Crystal  Symmetry  Functional  Remark  Result  observed
YbAl2  Fd-3m  HSE06+D3  -  ΔEf -0.42 eV/atom  -
MnPSe3 (manganese selenophosphate)  R-3, no. 148  revPBE+D3  D3 may have made this false; in its own antiferromagnetic order  net spin moment 0.00 μB/atom  -
C15 LuRh2  Fd-3m  DFT (r2SCAN)  -  cell length a 7.429 Å  a = 7.412 Å (C15 Cu2Mg type)
half-Heusler TiPtSn  F-43m  BEEF-vdW  -  ΔEf -0.73 eV/atom  -
CuSO4·5H2O  P-1, no. 2  HSE06+D3  -  spin contribution to the Cu magnetic moment 0.82 μ_B  -
Co2Al5  P63/mmc, no. 194  RPBE  -  longitudinal sound velocity 7.35 km s⁻¹; transverse sound speed cT 4.36 km s⁻¹; Debye temperature (ΘD) 594 K  Debye temperature = 601 K (single crystal, calorimetric, relaxation calorimetry)
Ruddlesden-Popper Ba3Zr2S7  P42/mnm, no. 136  MS2  -  atomic volume 26.8 Å3/atom  volume = 26.32 Å³/atom (153 K, diffraction)
Li2Mo2O5(SeO3)2  Pmn21, no. 31  PBE+D3  -  calculated minimum vertical gap between the valence and conduction bands 2.40 eV  -
chalcopyrite copper indium disulfide  -  r2SCAN, harmonic  without LO-TO splitting  highest optical phonon frequency at Γ 320 cm⁻¹  highest zone-centre phonon = 328 cm⁻¹ (infrared spectroscopy)
RhGa3  P42/mnm, no. 136  OFR2  -  atomic volume 17.0 Å3/atom  RhGa3 (Cmc21): volume = 15.56 Å³/atom (diffraction)
pyrite-type nickel diselenide  -  PBE0  -  spin contribution to the Ni magnetic moment 1.48 μ_B  -
La2Ti2O7  P21  PBE0  -  cell length a 7.739 Å; cell parameter along the b axis 5.554 Å; lattice parameter c 13.102 Å; β 98.51 degrees  a = 7.809, b = 5.546, c = 13.014 Å (powder diffraction, on the paper's own axes)
CsCl-type rhodium aluminide  -  LAK  -  cell length a 3.003 Å  a = 2.98 Å (CsCl type)
B2 PdAl  Pm-3m, no. 221  r2SCAN-L  -  atomic volume 14.3 Å3/atom  -
TiCl4 (tetrachlorotitanium)  P21/c, no. 14  r2SCAN0  -  ΔEf -1.87 eV/atom  -
chiolite (Na5Al3F14)  -  B3LYP  -  calculated minimum vertical gap between the valence and conduction bands 9.14 eV  -
Cr2GaC (chromium gallium carbide)  P63/mmc, no. 194  vdW-DF2  -  atomic volume 12.1 Å3/atom  -
Ag  Fm-3m  DFT (LDA)  -  cell length a 4.001 Å  a = 4.07 Å
Ta2AlC MAX phase  -  optB88-vdW  -  bulk modulus 195 GPa  bulk modulus = 251 GPa (by compression in a diamond-anvil cell)
Nb4AlC3 MAX phase  -  DFT (PBEsol)  -  c33 362 GPa; c44 170 GPa; c66 159 GPa  -
MgCu2-type CePt2  -  MACE-MPA-0 (a learned potential that was trained on PBE), at its own relaxed structure and not DFT's  -  atomic volume 19.5 Å3/atom  -
B2 YRh  -  optB86b-vdW  -  cell length a 3.404 Å  a = 3.41 Å (CsCl type, 298 K)
1T-zirconium disulphide  -  DFT (PBEsol)  -  ΔEf -1.58 eV/atom  formation enthalpy = -577.4 kJ/mol (hexagonal, 298 K)
defect chalcopyrite zinc selenogallate  -  vdW-DF2  -  ΔEf -0.64 eV/atom  -
rhombohedral lanthanum aluminium oxide  R-3c, no. 167  r2SCANh  -  ΔEf -3.65 eV/atom  formation enthalpy = -3588 kJ/mol for La2Al2O6, or -3.7185 eV/atom (298 K)
C14 Laves phase NbFe2  P63/mmc  MACE-MPA-0 (a learned potential that was trained on PBE), at its own relaxed structure and not DFT's  -  ΔEf -0.13 eV/atom  formation enthalpy = -14.7 kcal/mol (298 K)
zinc-blende ZnS  F-43m, no. 216  SCAN  -  c33 114 GPa; c44 50.2 GPa; c66 50.2 GPa  C44 = 44.83 GPa (zinc blende)
rock-salt rubidium iodide  Fm-3m, no. 225  DFT (r2SCAN)  without LO-TO splitting  highest optical phonon frequency at Γ 75 cm⁻¹  RbI (Fm-3m): highest zone-centre phonon = 76 cm⁻¹ (film, far-infrared transmission)
monoclinic sodium metathioantimonite  -  hybrid DFT (HSE06)  -  calculated minimum vertical gap between the valence and conduction bands 1.69 eV  NaSbS2 (alloy, Fm-3m): smallest direct gap = 2.0 eV (film, optical absorption)
chalcopyrite copper indium ditelluride  -  B3LYP  -  modulus of elasticity in shear (isotropic) 20.9 GPa; polycrystalline Young's modulus E 53.1 GPa; ν_iso 0.273; c11 56.5 GPa; c12 30.1 GPa; c13 30.2 GPa  Young's modulus = 64 GPa (chalcopyrite, ultrasound), Poisson's ratio = 0.313
alpha-Ce3Al  -  r2SCAN+rVV10  in its own antiferromagnetic order  net spin moment 0.00 μB/atom  -
CaAlSiN3 (calcium aluminum silicon nitride)  Cc, no. 9  rVV10  -  atomic volume 12.0 Å3/atom  -